Simulation summary

Crystal & Space group & Case & Method & Remark & Ionization potential [eV] & lab value \\
\hline
TiSnPtSe6 & P312 & atomically thin sheet, 4L & LDA & - & 5.9 & - \\
TlSe-type InGaSe2 & I4/mcm & (100) surface, 4.0 Å film & r2SCAN & - & 5.6 & - \\
(001) monoclinic CsSnCl3 surface & - & slab thickness = 15.3 Å & HSE06 & - & 6.3 & CsSnCl3 (Pm-3m): ionisation energy = 6.44 eV (film, UPS aligned with DFT DOS) \\
(100) ordered ZnSn0.5Ge0.5As2 surface & I-4 & slab thickness = 8.6 Å & PBEsol & - & 4.9 & - \\
(10-10) CaAgBi surface & P63mc & slab thickness = 12.5 Å & LDA & - & 4.4 & - \\
W2MoS4Te2 & - & V_{S}^0 center (site 4 of 4) in a sheet, 27-atom supercell & HSE06 & doubtful & 4.7 & - \\
(010) Sr2ZnNAs surface & P21/m & slab thickness = 6.0 Å & N12-SX & - & 3.7 & - \\
TlAu3O6 & C2/m & atomically thin sheet, 2L & r2SCAN+D3(BJ) & - & 6.9 & - \\
(110) Ta2Se3 surface & P21/m & slab thickness = 8.9 Å & r2SCAN & - & 3.7 & - \\
(11-20) NaGeP surface & P63mc & slab thickness = 10.9 Å & r2SCAN & - & 3.7 & - \\
(11-20) ordered Mg0.2Hg0.4Zn0.4Te surface & R3m & slab thickness = 8.9 Å & HISS & - & 5.9 & - \\
(010) Cd2HgS3 surface & Cmc21 & slab thickness = 3.6 Å & TM & - & 5.6 & - \\